Within r2SCAN, WAl2 in P6422 (at 6 GPa) is found to have a cell volume per atom of 15 A^3/atom.
Pd2PtC2 in C2 was studied in r2SCAN, where its cell volume per atom equals 13 A^3/atom.
Within HSE06, K2CdSiTe4 in I-42m (+2% biaxial strain in the (110) plane) is found to have a cell volume per atom of 35 A^3/atom.
OsBi6O12 in R-3 (at 4 GPa) was studied in PBEsol, where its cell volume per atom equals 14 A^3/atom.
Within PBEsol, NaGdRuH6 in F-43m is found to have a cell volume per atom of 9 A^3/atom.
Within LDA, ZrAgAl in P-62m is found to have a cell volume per atom of 18 A^3/atom.
Within PBEsol, Mg6S5Se in R3m is found to have a cell volume per atom of 23 A^3/atom.
Within PBEsol, Al3PtCu4 in P2/m is found to have a cell volume per atom of 13 A^3/atom.
C18H10Br2N2O4 in P2_1/c (under an applied pressure of 1 GPa) was studied in rVV10, where its cell volume per atom equals 10 A^3/atom. When C18H10Br2N2O4 (P21/c) at ambient pressure is measured, the volume is 11.87 Å³/atom (293 K, diffraction).
Within r2SCAN, SrPdCuAsSb in P4/nmm is found to have a cell volume per atom of 21 A^3/atom.
AlN in Fm-3m (-1% [110] uniaxial strain) was studied in r2SCAN, where its cell volume per atom equals 8 A^3/atom. Measurements on unstrained AlN (P63mc) find a volume of 10.43 Å³/atom (diffraction).
MnAgIn2Te4 in I-42m was studied in GAM, where its cell volume per atom equals 38 A^3/atom.
Pd4In3 in R-3 (+1.5% [1-100] uniaxial strain) was studied in PBEsol, where its cell volume per atom equals 17 A^3/atom.
CaGeO3 wollastonite (+1.6% biaxial strain parallel to (001)) was studied in rigid-ion Morse (force field), where its cell volume per atom equals 15 A^3/atom. In experiments on unstrained CaGeO3 (P-1), the volume is 14.31 Å³/atom (diffraction).
CdMoF6 in R-3 (-1.6% biaxial strain parallel to (0001)) was studied in r2SCAN, where its cell volume per atom equals 14 A^3/atom.
Cs2MnF2Cl4 in I4/mmm was studied in MACE-MPA-0 (machine-learned potential), where its cell volume per atom equals 31 A^3/atom.